| compound | space group | system | functional | result | experiment |
|---|---|---|---|---|---|
| Sc$_{4}$Cu$_{3}$Pd | No. 65 | - | r²SCAN | density ρ 5.731 g cm⁻³; average nearest-neighbor distance ⟨d$_{NN}$⟩ 2.812 angstrom; lattice parameter along the a axis 6.519 angstrom; b-axis lattice constant 13.01 angstrom; c-axis lattice parameter 3.258 angstrom; average distance from the Cu site to its 8 nearest neighbors 2.815 angstrom | - |
| MgMn$_{4}$Se$_{2}$Te$_{3}$ | No. 119 | - | r²SCAN | density ρ 4.366 g cm⁻³; average nearest-neighbor distance ⟨d$_{NN}$⟩ 2.654 angstrom; lattice parameter along the a axis 4.404 angstrom; c-axis lattice parameter 30.77 angstrom; average distance from the Mg site to its 4 nearest neighbors 2.775 angstrom | - |
| Hf2Mo3 | R-3m | - | r²SCAN | density ρ 12.17 g cm⁻³; average nearest-neighbor distance ⟨d$_{NN}$⟩ 2.751 angstrom; lattice parameter along the a axis 4.599 angstrom; c-axis lattice parameter 14.41 angstrom; average distance from the Hf site to its 14 nearest neighbors 3.028 angstrom | - |
| NbPt$_{3}$S$_{8}$ | No. 164 | - | r2SCAN+D3(BJ) | density ρ 6.801 g cm⁻³; average nearest-neighbor distance ⟨d$_{NN}$⟩ 2.408 angstrom; lattice parameter along the a axis 3.507 angstrom; c-axis lattice parameter 21.43 angstrom; average distance from the Nb site to its 6 nearest neighbors 2.500 angstrom | - |
| Ba$_{2}$VO$_{3}$ | No. 12 | - | PBEsol | density ρ 6.664 g cm⁻³; average nearest-neighbor distance ⟨d$_{NN}$⟩ 2.431 angstrom; lattice parameter along the a axis 6.039 angstrom; b-axis lattice constant 3.516 angstrom; c-axis lattice parameter 8.769 angstrom; lattice parameter β (conventional cell) 90.19 ° | - |
| NiTiPt | Imma | at 4.5 GPa | PBEsol | density ρ 12.28 g cm⁻³; average nearest-neighbor distance ⟨d$_{NN}$⟩ 2.417 angstrom; average distance from the Ti site to its 6 nearest neighbors 2.509 angstrom | - |
| LaIrSi$_{2}$ | No. 63 | - | r²SCAN | density ρ 8.252 g cm⁻³; average nearest-neighbor distance ⟨d$_{NN}$⟩ 2.594 angstrom; lattice parameter along the a axis 4.345 angstrom; b-axis lattice constant 16.95 angstrom; c-axis lattice parameter 4.232 angstrom; avg. 1NN shell distance (Si site) 2.459 angstrom | - |
| Mg$_{2}$Cd$_{5}$ZnO$_{8}$ | No. 99 | - | rev-vdW-DF2 | density ρ 5.972 g cm⁻³; average nearest-neighbor distance ⟨d$_{NN}$⟩ 2.156 angstrom; lattice parameter along the a axis 4.089 angstrom; c-axis lattice parameter 13.37 angstrom; average distance from the Cd site to its 4 nearest neighbors 2.230 angstrom | - |
| Co$_{3}$Pd$_{2}$Pt$_{3}$ | No. 156 | - | PBEsol | density ρ 15.00 g cm⁻³; average nearest-neighbor distance ⟨d$_{NN}$⟩ 2.601 angstrom; lattice parameter along the a axis 2.693 angstrom; c-axis lattice parameter 17.19 angstrom; average distance from the Pt site to its 12 nearest neighbors 2.682 angstrom | - |
| Ag2ScAlS2Te2 | C2 | - | HSE06 | density ρ 4.605 g cm⁻³; average nearest-neighbor distance ⟨d$_{NN}$⟩ 2.471 angstrom; lattice parameter along the a axis 8.504 angstrom; b-axis lattice constant 11.71 angstrom; c-axis lattice parameter 6.115 angstrom; lattice parameter β (conventional cell) 134.0 ° | - |
| In$_{3}$BAs$_{4}$ | No. 44 | - | r²SCAN | density ρ 5.313 g cm⁻³; average nearest-neighbor distance ⟨d$_{NN}$⟩ 2.394 angstrom; lattice parameter along the a axis 3.971 angstrom; b-axis lattice constant 12.34 angstrom; c-axis lattice parameter 8.357 angstrom; avg. 1NN shell distance (As site) 2.512 angstrom | - |
| TiW2 | Fd-3m | - | PBEsol | density ρ 13.59 g cm⁻³; average nearest-neighbor distance ⟨d$_{NN}$⟩ 2.769 angstrom; lattice parameter along the a axis 7.406 angstrom; average distance from the W site to its 6 nearest neighbors 2.618 angstrom | - |
| WSnS$_{2}$Se$_{2}$ | No. 164 | - | rVV10 | density ρ 6.443 g cm⁻³; average nearest-neighbor distance ⟨d$_{NN}$⟩ 2.601 angstrom; lattice parameter along the a axis 3.598 angstrom; c-axis lattice parameter 12.06 angstrom; average distance from the W site to its 6 nearest neighbors 2.614 angstrom | - |
| ZrPt$_{3}$Se$_{6}$Te$_{2}$ | No. 156 | - | r2SCAN+D3(BJ) | density ρ 8.406 g cm⁻³; average nearest-neighbor distance ⟨d$_{NN}$⟩ 2.599 angstrom; lattice parameter along the a axis 3.819 angstrom; c-axis lattice parameter 21.98 angstrom; average distance from the Zr site to its 6 nearest neighbors 2.702 angstrom | - |
| MoW3 | Cmcm | - | PBEsol | density ρ 17.19 g cm⁻³; average nearest-neighbor distance ⟨d$_{NN}$⟩ 2.726 angstrom; lattice parameter along the a axis 6.306 angstrom; b-axis lattice constant 8.912 angstrom; c-axis lattice parameter 4.451 angstrom; average distance from the W site to its 14 nearest neighbors 2.909 angstrom | - |
| Cs2InH5 | P4/mmm | - | PBEsol | density ρ 3.808 g cm⁻³; average nearest-neighbor distance ⟨d$_{NN}$⟩ 2.221 angstrom; lattice parameter along the a axis 6.427 angstrom; c-axis lattice parameter 4.072 angstrom; average distance from the Cs site to its 10 nearest neighbors 3.100 angstrom | - |
| hydrogen bromide (HBr) | No. 194 | - | r2SCAN+D3(BJ) | density ρ 3.851 g cm⁻³; average nearest-neighbor distance ⟨d$_{NN}$⟩ 1.940 angstrom; lattice parameter along the a axis 3.359 angstrom; c-axis lattice parameter 7.140 angstrom; shortest interatomic distance involving H 1.940 angstrom | HBr (cubic, Fm-3m): density = 2.78 g/cm³ (100 K) |
| IrAgCoCu | No. 156 | - | r²SCAN | density ρ 12.77 g cm⁻³; average nearest-neighbor distance ⟨d$_{NN}$⟩ 2.614 angstrom; lattice parameter along the a axis 2.698 angstrom; c-axis lattice parameter 8.716 angstrom; average distance from the Ag site to its 12 nearest neighbors 2.726 angstrom | - |
| Ca$_{3}$Sc$_{2}$Cr$_{2}$As$_{2}$O$_{5}$ | No. 139 | - | PBEsol | density ρ 4.336 g cm⁻³; average nearest-neighbor distance ⟨d$_{NN}$⟩ 2.248 angstrom; lattice parameter along the a axis 3.989 angstrom; c-axis lattice parameter 26.18 angstrom; avg. 1NN shell distance (Ca site) 2.727 angstrom | - |
| ZrNiGe | No. 129 | - | r²SCAN | density ρ 7.804 g cm⁻³; average nearest-neighbor distance ⟨d$_{NN}$⟩ 2.556 angstrom; lattice parameter along the a axis 3.841 angstrom; c-axis lattice parameter 6.418 angstrom; average distance from the Ni site to its 12 nearest neighbors 2.663 angstrom | - |
| Y$_{4}$IrNi$_{3}$ | No. 139 | - | r²SCAN | density ρ 7.763 g cm⁻³; average nearest-neighbor distance ⟨d$_{NN}$⟩ 2.920 angstrom; lattice parameter along the a axis 4.779 angstrom; c-axis lattice parameter 27.12 angstrom; average distance from the Ir site to its 8 nearest neighbors 2.936 angstrom | - |
| Li$_{2}$Sn$_{3}$SiTe$_{6}$ | No. 12 | - | r²SCAN | density ρ 5.824 g cm⁻³; average nearest-neighbor distance ⟨d$_{NN}$⟩ 2.947 angstrom; lattice parameter along the a axis 18.62 angstrom; b-axis lattice constant 4.246 angstrom; c-axis lattice parameter 8.625 angstrom; lattice parameter β (conventional cell) 103.2 ° | - |
| LiLuH4 | I41/a | - | r²SCAN | density ρ 5.124 g cm⁻³; average nearest-neighbor distance ⟨d$_{NN}$⟩ 1.885 angstrom; lattice parameter along the a axis 4.884 angstrom; c-axis lattice parameter 10.11 angstrom; avg. 1NN shell distance (H site) 1.840 angstrom | - |
| Li$_{2}$MoS$_{4}$ | No. 227 | - | PBEsol | density ρ 2.900 g cm⁻³; average nearest-neighbor distance ⟨d$_{NN}$⟩ 2.305 angstrom; lattice parameter along the a axis 10.29 angstrom; avg. 1NN shell distance (S site) 2.188 angstrom | - |
| PbGe$_{8}$C | No. 160 | - | r²SCAN | density ρ 5.968 g cm⁻³; average nearest-neighbor distance ⟨d$_{NN}$⟩ 2.356 angstrom; lattice parameter along the a axis 3.959 angstrom; c-axis lattice parameter 49.21 angstrom; average distance from the Pb site to its 4 nearest neighbors 2.641 angstrom | - |
| CaTiCl$_{6}$ | No. 166 | - | HSE06 | density ρ 1.634 g cm⁻³; average nearest-neighbor distance ⟨d$_{NN}$⟩ 2.395 angstrom; lattice parameter along the a axis 12.49 angstrom; c-axis lattice parameter 6.780 angstrom; avg. 1NN shell distance (Cl site) 2.343 angstrom | - |
| LaCo2Ge2 | I4/mmm | - | PBEsol | density ρ 8.074 g cm⁻³; average nearest-neighbor distance ⟨d$_{NN}$⟩ 2.492 angstrom; lattice parameter along the a axis 3.997 angstrom; c-axis lattice parameter 10.35 angstrom; average distance from the La site to its 16 nearest neighbors 3.211 angstrom | a = 4.11, c = 10.26 Å (powder X-ray diffraction) |
| NbCo$_{6}$Cu$_{5}$ | No. 65 | - | PBEsol | density ρ 9.370 g cm⁻³; average nearest-neighbor distance ⟨d$_{NN}$⟩ 2.474 angstrom; lattice parameter along the a axis 3.555 angstrom; b-axis lattice constant 10.67 angstrom; c-axis lattice parameter 7.139 angstrom; avg. 1NN shell distance (Cu site) 2.586 angstrom | - |
| TaIr$_{2}$ | No. 63 | - | r²SCAN | density ρ 20.35 g cm⁻³; average nearest-neighbor distance ⟨d$_{NN}$⟩ 2.714 angstrom; lattice parameter along the a axis 3.872 angstrom; c-axis lattice parameter 3.945 angstrom; average distance from the Ir site to its 12 nearest neighbors 2.786 angstrom | - |
| Na$_{2}$HgMnCl$_{6}$ | No. 146 | ↑↓↑↓ spin stacking of (10-10) planes | r²SCAN | density ρ 3.577 g cm⁻³; average nearest-neighbor distance ⟨d$_{NN}$⟩ 2.582 angstrom | - |
| rock-salt hafnium carbide | - | - | PBEsol | density ρ 12.86 g cm⁻³; average nearest-neighbor distance ⟨d$_{NN}$⟩ 2.308 angstrom; lattice parameter along the a axis 4.617 angstrom; average distance from the Hf site to its 6 nearest neighbors 2.308 angstrom | density = 12.67 g/cm³ (NaCl type, X-ray density), a = 4.64 Å (powder, X-ray diffraction) |
| EuMnAlIn$_{2}$ | No. 123 | - | PBEsol | density ρ 6.808 g cm⁻³; average nearest-neighbor distance ⟨d$_{NN}$⟩ 2.593 angstrom; lattice parameter along the a axis 4.935 angstrom; c-axis lattice parameter 4.642 angstrom; average distance from the Eu site to its 12 nearest neighbors 3.422 angstrom | - |